Computed values

[HSE06+BSE] beta-cristobalite SiO2 (I-42d): binding energy of the lowest Q = 0 exciton = 1.327 eV, BSE refractive index at 589 nm = 1.535 [experiment: SiO2 (amorphous, fused silica glass): refractive index = 1.458 (at 589 nm); SiO2 (α-quartz, P3121): exciton binding energy = 0.6 eV (single crystal, approximate, absorption edge minus first exciton peak)]
[HSE06] Mg5Y (Cmmm) (remark: without LO-TO splitting): ω_max(Γ) = 236 cm^-1
[r2SCAN] K3GeSe3 (C2/m, monoclinic), biaxial ε_∥ = -2.4%, (010) plane: atomic volume = 30.7 Å³ per atom
[HSE06] Ba4Te3O (Pm-3m, cubic): computed bandgap = 1.85 eV
[r2SCAN] TaRh2 (Cmmm, orthorhombic) (remark: without LO-TO splitting): ω_max(Γ) = 235 cm^-1
[HSE06] PbScO2F (P21/m, monoclinic) (remark: without LO-TO splitting): ω_max(Γ) = 567 cm^-1
[MACE-MPA-0 (machine-learned potential)] Nb3W3Ge2Si (P-62m, hexagonal): lowest optical phonon frequency at Γ (imaginary shown as negative) = 86.91 cm^-1
[PBEsol] InAl6P6As (R3m, rhombohedral): atomic volume = 21.4 Å³ per atom
[PBEsol] RbMoSO6 (P312, trigonal) (remark: doubtful): bulk modulus = 67 GPa
[N12] Hf2Ru (P4/mmm, tetragonal): average DOS within approximately ±0.4 eV of the Fermi level = 0.742 states/eV per atom
[r2SCAN] Be2ZnCdSe4 (Pm): highest Γ-point phonon frequency of the simulation cell = 524.1 cm^-1, mixing energy relative to BeZnSe2 and BeCdSe2 in the Pmn21 structure = 7.174 meV atom⁻¹
[r2SCAN] CaF2 (Fm-3m, cubic), +1.5% [110] uniaxial strain: strain energy = 0.953 meV atom⁻¹, uniaxial normal stress (compression negative) = 1.516 GPa
[HISS+SOC] BaIn2TeSe3 (C2, monoclinic), -3% biaxial strain in (100), no Poisson relaxation: computed bandgap = 2.51 eV
[PET-OMat-S+D3(BJ) (machine-learned potential)] ordered In0.5Al0.5S0.25Se0.75 (Cm, monoclinic): E_f = -0.64 eV atom⁻¹
[HSE06] ScZr4Al (Cmmm): average DOS within approximately ±0.2 eV of the Fermi level = 0.756 states/eV per atom
[PBEsol] cubic VFeSb, biaxial ε_∥ = -0.8%, (001) plane (remark: without LO-TO splitting): ω_max(Γ) = 290 cm^-1
[r2SCAN] CaSnO3 (Cmcm, orthorhombic): computed bandgap = 3.33 eV [experiment: CaSnO3 (orthorhombic perovskite, Pnma): band gap = 4.4 eV]
[LDA+U] K4ZnNiSe4 (C2/m) (remark: doubtful: the gap is so narrow that the bands may be inverted): electron band mass = 0.69 mₑ
[PBEsol] TaW2MoP4 (Pmm2, orthorhombic): computed bandgap = 0.00 eV
[HSE06] zinc-blende AlAs (F-43m, cubic): computed smallest direct gap = 2.892 eV [experiment: smallest direct gap = 2.9 eV (zinc blende, photoresponse of surface barrier contact)]
[HSE06+D3(BJ)] Ta2CSe2 (C2/m, monoclinic): average DOS within approximately ±0.4 eV of the Fermi level = 0.165 states/eV per atom
[PBEsol] Sn7Se2Te5 (C2/m, monoclinic), shear strain of +3% between the [100] and [010] directions (remark: without LO-TO splitting): ω_max(Γ) = 133 cm^-1
[PBEsol] NaAlSe2 (R3m, rhombohedral) (remark: without LO-TO splitting): ω_max(Γ) = 378 cm^-1
[HSE06] Cu3Ge (Pm-3m, cubic): computed bandgap = 0.00 eV
[r²SCAN+D3(BJ)] HfTeH2 (R-3m), on the lattice of HfSeH2: lowest optical phonon frequency at Γ (imaginary shown as negative) = 50.73 cm^-1
[r²SCAN+D3(BJ)] Hf3S4Te2 (C2/m, monoclinic): atomic volume = 26.4 Å³ per atom
[Tersoff (force field)] SiC (Imm2, orthorhombic), +1.6% biaxial strain in (100), no Poisson relaxation: strain energy = 10.70 meV atom⁻¹, average in-plane stress (tensile positive) = 9.128 GPa
[r2SCAN] ordered PbZnS1.5Se0.5 (R-3m, rhombohedral) (remark: without LO-TO splitting): ω_max(Γ) = 268 cm^-1
[r²SCAN+SOC] Ba2Pd3Ga (Pmm2, orthorhombic): average DOS within approximately ±0.2 eV of the Fermi level = 0.444 states/eV per atom
[r2SCAN] thortveitite-type Co2P2O7: atomic volume = 10.8 Å³ per atom [experiment: volume = 11.36 Å³/atom (298 K, diffraction)]
[HSE12s] W2P (I4/mcm, tetragonal): atomic volume = 13.9 Å³ per atom
[PBEsol] AuSnAs (R3m): C13 = 34.85 GPa, C33 = 232.2 GPa, C44 = 6.11 GPa, VRH Poisson's ratio = 0.339